First-principles data

[HSE] FeTcO4 in C2/m: electronic band gap at the HSE06 level = 0.00 eV
[HSEsol] CsTlSnBr6 in F-43m: magnetic moment = 0.0 μB/atom
[GGA-PBE] PbO in Pbcm: calculated density = 8.27 g/cm³, ΔE vs. competing phases = 17 meV/atom, cohesive energy per atom = 4.11 eV/atom; vs experimental value: density = 9.64 g/cm³ (yellow, orthorhombic (massicot), 303 K, X-ray), cohesive energy = 3.4134 eV per atom (yellow, 0 K)
[r²SCAN+U] AgFeOF2 in P63/mmc: heat of formation = -1.7 eV/atom
[r²SCAN] La2CoGe6 in Pm (remark: the magnetic order is undecided): largest site-resolved magnetic moment = 0.84 Bohr magnetons, saturation magnetisation μ_0M_s = 0.00 T, magnitude of the spin polarisation P at the Fermi energy = 0.0 %, energy gain of the FM state over the most stable alternative spin configuration = -2 meV per magnetic atom
[r²SCAN] zinc cyanamide in P6_3/mmc: calculated density = 4.13 g/cm³, ΔE vs. competing phases = 62 meV/atom, cohesive energy per atom = 4.75 eV/atom
[GGA-PBE] TbMg7 in Im-3m: calculated density = 2.80 g/cm³, ΔE vs. competing phases = 40 meV/atom, electronic density of states at the Fermi level N(EF) = 0.57 per eV per atom
[r²SCAN] Sc4MgH6 in I4/mmm: calculated density = 2.72 g/cm³, ΔE vs. competing phases = 8 meV/atom, cohesive energy per atom = 3.51 eV/atom, electronic density of states at the Fermi level N(EF) = 0.29 per eV per atom
[PBEsol+U+V] BaNi2PtO6 in P312, element: Ni: mean Hubbard parameter U from linear-response calculations = 8.87 eV, average metal–ligand intersite Hubbard V from linear response = 1.02 eV, d-state share of the valence band edge calculated with PBEsol+U+V = 19 %
[HSE] barium zinc fluoride in Cmc2_1: calculated smallest direct gap = 7.14 eV
[r²SCAN+rVV10] Co2PoI5 in P1: calculated density = 6.51 g/cm³, cohesive energy per atom = 2.59 eV/atom
[r²SCAN] Ta2MoBC in Cmcm: magnetic moment = 0.0 μB/atom
[HSE] CsTaI6 in R-3m: calculated band gap = 1.5 eV
[GGA-PBE] Li2Ga in Cmcm: cell volume per atom = 16 Å3/atom; vs experimental value: volume = 15.83 Å³/atom (diffraction)
[optB86b-vdW] Nb2Se3S in P3m1: cell volume per atom = 21 Å3/atom
[HSE] Ag2GeTe3 in Cc: calculated band gap = 0.5 eV; vs experimental value: Ag2GeTe3 (phase not stated): band gap = 0.25 eV (existence of the compound disputed)